Calculated properties

| Compound | Space group | Functional | Remark | E_form [eV atom⁻¹] | expt. |
|---|---|---|---|---|---|
| LiNbO3-type lithium metatantalate | - | LDA | doubtful: it includes the strain energy of another functional's geometry | -3.1 | formation enthalpy -1416 kJ/mol (rhombohedral, powder, 298 K, oxide melt solution calorimetry with thermochemical cycle) |
| monoclinic Ca₃Nb₂O₈ | C2/m | N12 | - | -2.9 | - |
| monoclinic ordered Zn₀.₆Cd₀.₄S₀.₄Te₀.₆ | Cm | MS1 | doubtful: it includes the strain energy of another functional's geometry | -0.5 | - |
| ScHfAuZn | P4mm | PET-OMAD-S (machine-learned potential) | - | -0.5 | - |
| monoclinic Li₂AgPSe₃S | Cm | SevenNet-0 (machine-learned potential) | doubtful: it relaxed to a cell whose proportions differ from the given one's by over 8% | -0.6 | - |
| orthorhombic ZrNbV₂N₄ | Pmm2 | HSE06 | doubtful: it includes the strain energy of another functional's geometry | -1.3 | - |
| monoclinic ordered Sn₀.₂Ge₀.₄Si₀.₄ | Cm | WC | doubtful: it includes the strain energy of another functional's geometry | 0.1 | - |
| monoclinic barium orthothiosilicate | P2₁/m | HSE06 | - | -1.8 | - |